First-principles data

Compound; Space group; Case; Functional; Remark; Result; experiment
Ag6STeCl2; C2, monoclinic; -; PET-MAD-S 1.6 (machine-learned potential); doubtful: it relaxed to a cell whose proportions differ from the given one's by over 8%; ΔEf -0.3 eV/atom; -
Cd4S2SeTe; P3m1, trigonal; P3m1 order with 10% unlike pairs; PBEsol; -; total energy minus that of the P3m1 configuration in which 40% of pairs are unlike -2.755 meV per atom; -
rhombohedral GaLaO3; -; +1.2% biaxial strain in the (0001) plane; PBE; without LO-TO splitting; highest phonon wavenumber at q = 0 (without LO–TO splitting) 639 cm^-1; -
NaTaSO2; P4/mmm, tetragonal; -1% biaxial strain in the (110) plane; r2SCAN; doubtful; harmonic average of the effective mass of holes over crystal directions 0.530 m_0; -
CuFeI4; Cm; -4.5% biaxial strain in the (001) plane, other dimensions held; rev-vdW-DF2; -; theoretical E_gap 0.0 eV; -
Sr2TiNbO6; P4/mmm, tetragonal; -; PBEsol; -; DOS near EF (about ±0.2 eV) 0.195 states/eV per atom; -
W; Im-3m; -; GFN1-xTB (tight binding); -; average volume per atom 17 Å³ per atom; volume 15.85 Å³/atom (diffraction)
GeSi2N4; P21/m, monoclinic; +1.5% biaxial strain in the (001) plane; GFN1-xTB (tight binding); -; effective mass of electrons 1.23 m_0; -
Pb5S4Te; I4/m, tetragonal; -; PBEsol; -; average volume per atom 27 Å³ per atom; -
BiAlO3; R3m, rhombohedral; -2.4% biaxial strain in the (0001) plane; LDA; -; "E_strained − E_unstrained 17.98 meV per atom; avg. in-plane stress (+ = tension) -11.85 GPa"; -
Sc2CuO4; R3m, rhombohedral; -; SevenNet-l3i5 (machine-learned potential); doubtful: it relaxed to a cell whose proportions differ from the given one's by over 8%; average volume per atom 12 Å³ per atom; -
SrCuP; P63/mmc; -; MACE-MPA-0 (machine-learned potential); -; lowest optical-branch frequency at the BZ center (negative for an imaginary mode) 86.27 cm^-1; -